Task: estimate the PET-MAD-S 1.6 (machine-learned potential) result for a neutral Pd monovacancy in ZrPd2Ag (space group P4/mmm) (32-atom cell, from the pure elements).
Answer: defect formation enthalpy ΔHf 2.14 eV

Task: estimate the r2SCAN+SOC result for a neutral Ge monovacancy in Ti3TaGe2Si6 (space group C222) (24-atom cell, from the pure elements) (remark: doubtful: it includes the strain energy of another functional's geometry).
Answer: defect formation enthalpy ΔHf 1.96 eV

Q: What does DFT-PBEsol give for the (11-20) surface of V3AgS6 (space group R-3) (5.5 Å film)?
A: The work function Φ is 5.38 eV.

Task: estimate the r2SCAN+rVV10 result for Ag3Sn(0001) surface (space group P6_3/mmc) (9.5 Å film) (remark: doubtful).
Answer: work function Φ 4.44 eV

Task: estimate the DFT-r2SCAN result for Sc5SiTe5 (space group P-1).
Answer: unit cell dimension a 5.803 Å, b lattice parameter 7.107 Å and c lattice constant 8.180 Å

Task: estimate the r2SCAN+SOC result for CePtBi (space group F-43m).
Answer: magnetic moment per atom 0.33 μB/atom

Task: estimate the HISS result for an ultrathin sheet of ScSeCl (space group Pmmn) (1 layer).
Answer: calculated direct gap Eg,dir 2.975 eV and directionally averaged hole effective mass (harmonic mean) 0.360 m0

Task: estimate the PET-OMAD-S (machine-learned potential) result for Ti2MoAu (space group Fm-3m).
Answer: vL (polycrystal) 4.947 km s⁻¹, polycrystalline shear wave velocity 2.400 km s⁻¹ and Debye temperature from elastic wave velocities 321.2 K

Q: What does DFT-HSE06 give for TiCoGe(10-10) surface (space group P6_3mc) (10.3 Å film) (remark: doubtful: it includes the strain energy of another functional's geometry)?
A: The specific surface energy is 2.52 J/m^2.

Task: estimate the DFT-r2SCAN result for AgBC4PN3 (space group R3m).
Answer: V/N 20.3 Å3/atom

Task: estimate the DFT (LDA) result for a neutral Ga monovacancy (site 2 of 3) in Y2MnNi3Ga4 (space group P-4m2) (30-atom cell, from the pure elements) (remark: doubtful: it includes the strain energy of another functional's geometry).
Answer: defect formation enthalpy ΔHf 2.53 eV

Q: What does MS-PBEl give for ZrNbVN (space group P4mm)?
A: The calculated band gap is 0.00 eV.

Task: estimate the DFT-HSE06 result for Sc5Ti3N8 (space group R-3m).
Answer: heat of formation -2.00 eV per atom

Q: What does r2SCAN+D4+SOC give for Ag incorporated on the Zn sublattice in Au3Zn (space group P-6m2) (1 in 9) (remark: doubtful: it includes the strain energy of another functional's geometry)?
A: The substitution energy E_sub is 0.57 eV.

Q: What does HSEsol give for an ultrathin sheet of NbReS4 (space group P-1) (1 layer)?
A: The calculated direct gap Eg,dir is 0.745 eV.
Experimentally, NbReS4 (alloy, P-6m2) has an optical gap of 1.03 eV (1 layer, FTIR absorption onset).

Q: What does DFT-r2SCAN give for Ge incorporated on the Si sublattice (next to 2 Si) in Y3Si4 (space group Cmcm) (1 in 16) (remark: doubtful: it includes the strain energy of another functional's geometry)?
A: The substitution energy E_sub is -0.11 eV.

Task: estimate the DFT-HSE06 result for the (100) surface of RbCaCl3 (space group I4/mcm) (3.7 Å film).
Answer: calculated band gap 5.68 eV

Q: What does r2SCAN+D3(BJ) give for Bi4SeS2 (space group C2/m)?
A: The calculated band gap is 0.00 eV.

Task: estimate the M11-L result for Nb3Ru4Ga (space group R-3m).
Answer: electronic density of states near the Fermi level (within about 0.4 eV) 0.677 states/eV per atom

Task: estimate the DFT-r2SCAN result for a neutral Y monovacancy (site 1 of 3) in Y5CN4 (space group R-3m) (30-atom cell, from the pure elements).
Answer: defect formation enthalpy ΔHf 9.02 eV

Q: What does r2SCAN50 give for Hg2ZnS3 (space group C2)?
A: The calculated widest DOS gap near the Fermi level EF is 4.958 eV and the calculated HOMO-LUMO energy gap ΔEHL is 4.958 eV.

Q: What does rev-vdW-DF2 give for Nb4WCr3N4 (space group P4mm)?
A: The electronic density of states near the Fermi level (within about 0.4 eV) is 0.367 states/eV per atom.

Task: estimate the DFT-r2SCAN result for a neutral Y monovacancy in Mg5Y (space group R32) (24-atom cell).
Answer: mean outward NN displacement Δr around the defect -0.061 Å and maximum atomic displacement in the host lattice 0.116 Å

Task: estimate the DFT-r2SCAN result for a neutral Sc monovacancy (site 3 of 3) in Sc2GeO5 (space group C2/c) (48-atom cell) (remark: doubtful: two programs disagree under PBEsol).
Answer: calculated widest DOS gap near the Fermi level EF 3.730 eV

Q: What does DFT-r2SCAN give for FePd2Ni5(100) surface (space group I4/mmm) (9.1 Å film)?
A: The electronic density of states near the Fermi level (within about 0.2 eV) is 0.836 states/eV per atom, the spin polarisation of the electronic states near the Fermi level is -62.19 % and the maximum local spin moment is 3.286 μ_B.

Q: What does DFT-HSE06 give for SrO3 (space group Aea2) (remark: doubtful: it includes the strain energy of another functional's geometry)?
A: The heat of formation is -1.42 eV per atom.

Q: What does PBEsol+DMFT give for TiTaO4 (space group P21/c)?
A: The long-time d-shell moment in the paramagnet (maximum over sites) is 0.912 μ_B and the max. instantaneous d moment is 1.341 μ_B.

Q: What does DFT-r2SCAN give for Ag3AuIn4O8 (space group R-3m)?
A: The V/N is 14.8 Å3/atom.

Q: What does r2SCAN+D4 give for P incorporated on the Te sublattice (site 1 of 2) in Ag2Ga2STe3 (space group C2) (1 in 12) (remark: doubtful: it includes the strain energy of another functional's geometry)?
A: The substitution energy E_sub is 0.98 eV.

Task: estimate the HSE12 result for YTa7Se4 (space group Amm2) (middle pair).
Answer: electronic density of states near the Fermi level (within about 0.4 eV) 0.345 states/eV per atom

Q: What does DFT-PBEsol give for CrSbS3 (space group Pnma)?
A: The calculated band gap is 0.30 eV.
In the lab, CrSbS3 (Pnma) shows a band gap of 0.9 eV (resistivity against temperature).

Task: estimate the DFT-HSE06 result for CaPt3Si(100) surface (space group I4mm) (4.0 Å film).
Answer: specific surface energy 1.37 J/m^2